According to r2SCAN meta-GGA, the (110) surface of TlInF3 (C2/m) (8.4 Å film) has a calculated band gap of 3.15 eV.
At the HSE06@PBE level, KSbF6(001) (Fm-3m) (film thickness 4.5 Å) shows a calculated band gap of 7.95 eV.
According to BLYP, ScZrZn2(110) (P4/mmm) (film thickness 6.9 Å) has a calculated band gap of 0.00 eV.
According to PBEsol+U, the (10-10) surface of alpha-UO3 (P-3m1) (13.0 Å film) has a calculated band gap of 2.02 eV. In experiments on UO3 (P-3m1), the band gap is 2.26 eV (film, UV-vis spectroscopy).
At the GFN1-xTB (tight binding) level, W2TiMoS8 (Pmm2) (remark: doubtful: it relaxed to a cell whose proportions differ from the given one's by over 8%) shows a calculated band gap of 0.00 eV.
According to DFT-LDA, a 2D slab of BiTeSe4 (P-1) (1-layer-thick film) has a calculated band gap of 0.00 eV.
According to optB88-vdW, AgAlS2(100) (Pna2_1) (film thickness 13.2 Å) has a calculated band gap of 1.84 eV. In the lab, bulk AgAlS2 (I-42d) shows a band gap of 3.13 eV (single crystal, room-temperature gap).
At the rev-vdW-DF2 level, PtS2 (R-3m) shows a calculated band gap of 0.57 eV. When PtS2 (P-3m1) is measured, the band gap is 0.95 eV.
At the r2SCAN meta-GGA level, Ti6C3S2 (C2/m) shows a calculated band gap of 0.00 eV.
At the HISS level, MnCu3Al4 (P4/mmm) shows a calculated band gap of 0.00 eV.
According to HISS, Be2SnSiP4(100) (I-4) (film thickness 7.8 Å) has a calculated band gap of 0.00 eV.
According to DFT (PBEsol), Cu2InSn (Pmc2_1) has a calculated band gap of 0.00 eV.
According to DFT (PBEsol), Mg3ZnO4(010) (Cm) (film thickness 8.2 Å) has a calculated band gap of 2.51 eV.
According to mBJ, Sr3Lu2O5Te (P4/mmm) has a calculated band gap of 3.42 eV.
At the HISS+SOC level, a (110)-oriented slab of Zr4NS (film thickness ca. 8 Å, Miller indices {100} in the underlying tetragonal lattice, Se substitution at the outermost S positions) shows a calculated band gap of 0.00 eV.
At the SG4 level, VIr (C2/m) shows a calculated band gap of 0.00 eV.
According to HSE06 hybrid DFT, Y2NiSi2 (C2/m) has a calculated band gap of 0.00 eV.
At the r2SCAN meta-GGA level, the (101) surface of CuInSn (P42/mmc) (7.3 Å film) shows a calculated band gap of 0.00 eV.
At the HSE06 hybrid DFT level, Al5GaPAs2Sb3 (Cm) shows a calculated band gap of 1.45 eV.
At the HSE06 hybrid DFT level, a (010)-oriented slab of Mg3In2Ga (thickness ≈ 14 Å, indexed as {110} in the underlying tetragonal cell) shows a calculated band gap of 0.00 eV.
At the BLYP+D3 level, a 2D slab of kermesite (Sb2OS2) (P-1) (2 layers thick) shows a calculated band gap of 1.61 eV.
At the HSE06 hybrid DFT level, Ti6In2O (P-3m1) shows a calculated band gap of 0.00 eV.
According to r2SCAN+rVV10, SrNiGe3(100) (I4mm) (film thickness 8.7 Å) has a calculated band gap of 0.00 eV.
At the HSE06 hybrid DFT level, Ti2Nb3N5(110) (I4/mmm) (film thickness 6.5 Å) shows a calculated band gap of 0.00 eV.
According to HSE06 hybrid DFT, KBiO2(100) (C2/c) (film thickness 6.4 Å) has a calculated band gap of 3.39 eV.
According to HSE06+D3, Mo2SSe2Te (Cm) has a calculated band gap of 1.43 eV.
According to r2SCAN meta-GGA, Ni4TiSi3 (Cmm2) has a calculated band gap of 0.00 eV.
At the HSE06 hybrid DFT level, Zr8Ga4B3C (R-3m) shows a calculated band gap of 0.00 eV.
According to TASK, K2MgH4(001) (I4/mmm) (film thickness 13.4 Å) (remark: doubtful: the result may have an error that comes from the set-up or the analysis) has a calculated band gap of 3.73 eV.
At the GAM level, Be2Ge2PAs3 (C2) shows a calculated band gap of 0.91 eV.
At the GW (G0W0 from r2SCAN) level, Sb2O3 (P2_1/c) shows a calculated band gap of 3.38 eV. As measured, Sb2O3 (phase not stated) has a band gap of 4.2 eV.
At the BEEF-vdW level, W4S6TeSe (Pm) shows a calculated band gap of 1.10 eV.